1. indium aluminum gallium sulfide InAl2GaS6 (space group R3, rhombohedral): HSE06@PBE theoretical lowest direct band-gap energy E_dir 2.960 eV
2. SnGeSi2O8 (space group Pm), +2.4% uniaxial strain along [001]: PBE0@PBE theoretical lowest direct band-gap energy E_dir 4.945 eV
3. scandium gallium yttrium nitride Sc2GaY3N6 (space group Cm, monoclinic): mBJ theoretical lowest direct band-gap energy E_dir 1.791 eV
4. GeSiO4 (space group I4_1/amd, tetragonal): WC theoretical lowest direct band-gap energy E_dir 1.614 eV
5. SiO2 (space group P6_322, hexagonal), +2.4% biaxial strain in the (0001) plane: HSE06@PBE theoretical lowest direct band-gap energy E_dir 7.185 eV; vs experimental value: unstrained SiO2 (P42/mnm): optical gap 8.75 eV (single crystal, 290 K, optical absorption threshold)
6. antifluorite K2Te, +1% biaxial strain in the (110) plane, other dimensions held: PBE0@PBE theoretical lowest direct band-gap energy E_dir 3.510 eV
7. gallium aluminum arsenide GaAl4As5 (space group Imm2, orthorhombic), -0.5% uniaxial strain along [001]: DFT (PBE) theoretical lowest direct band-gap energy E_dir 1.374 eV
8. sodium lithium niobium oxide NaLiNb2O6 (space group R3, rhombohedral), -1.6% biaxial strain in the (11-20) plane: revPBE theoretical lowest direct band-gap energy E_dir 3.024 eV
9. GeSi5 (space group Imm2, orthorhombic): PBE0@PBE theoretical lowest direct band-gap energy E_dir 2.213 eV
10. HfNCl (space group R-3m, rhombohedral), +2.4% biaxial strain in the (0001) plane: PBEsol0 theoretical lowest direct band-gap energy E_dir 4.168 eV; vs experimental value: unstrained HfNCl (R-3m): smallest direct gap 4.0 eV (powder, optical spectroscopy)
11. copper bismuth chloride CuBiCl4 (space group C2/m, monoclinic): DFT-LDA theoretical lowest direct band-gap energy E_dir 0.405 eV
12. SrTi2GeO6 (space group P4/mmm, tetragonal): B3LYP theoretical lowest direct band-gap energy E_dir 3.887 eV
13. molybdenum sulfide MoS2, sheet, +4% biaxial strain in its plane: HSE06 hybrid DFT theoretical lowest direct band-gap energy E_dir 1.796 eV
14. aluminum sulfide Al2S3 (space group R-3c, rhombohedral), +2% biaxial strain in the (0001) plane: HSE06@PBE theoretical lowest direct band-gap energy E_dir 3.680 eV; vs experimental value: unstrained Al2S3 (P61): band gap 4.1 eV
15. niobium vanadium oxide NbVO5 (space group Cm, monoclinic): rSCAN theoretical lowest direct band-gap energy E_dir 2.320 eV
16. Ga3Al3AsP5 (space group P1, triclinic), at 0.5 GPa: HSE06@PBE theoretical lowest direct band-gap energy E_dir 2.304 eV
17. yttrium aluminum oxide YAlO3 (space group R-3c, rhombohedral): HSE06@PBE theoretical lowest direct band-gap energy E_dir 7.076 eV
18. gallium aluminum oxide GaAl3O6 (space group R3, rhombohedral): HSE06 hybrid DFT theoretical lowest direct band-gap energy E_dir 6.451 eV; vs experimental value: GaAl3O6 (alloy, R-3c): band gap 7.88 eV (film, XPS energy-loss onset)
19. barium lead titanium oxide BaPbTi2O6 (space group Pmm2, orthorhombic), +1% uniaxial strain along [001]: DFT (PBE) theoretical lowest direct band-gap energy E_dir 2.242 eV
20. indium aluminum nitride In3AlN4 (space group Pm, monoclinic), +0.75% biaxial strain in the (100) plane: r2SCAN meta-GGA theoretical lowest direct band-gap energy E_dir 0.746 eV
21. Bi2SbTe3 (space group P3m1, trigonal): HSE06 hybrid DFT (remark: doubtful: the gap is so narrow that the bands may be crossed or inverted) theoretical lowest direct band-gap energy E_dir 0.172 eV
22. Ga4Se3S (space group P3m1, trigonal), +1% uniaxial strain along [1-100]: HSE06@PBE theoretical lowest direct band-gap energy E_dir 1.529 eV
23. SiGe (space group P3m1, trigonal), +2.4% uniaxial strain along [11-20]: SCAN theoretical lowest direct band-gap energy E_dir 0.477 eV
24. Al8Se5S3 (space group Pm, monoclinic): HSE06@PBE theoretical lowest direct band-gap energy E_dir 1.891 eV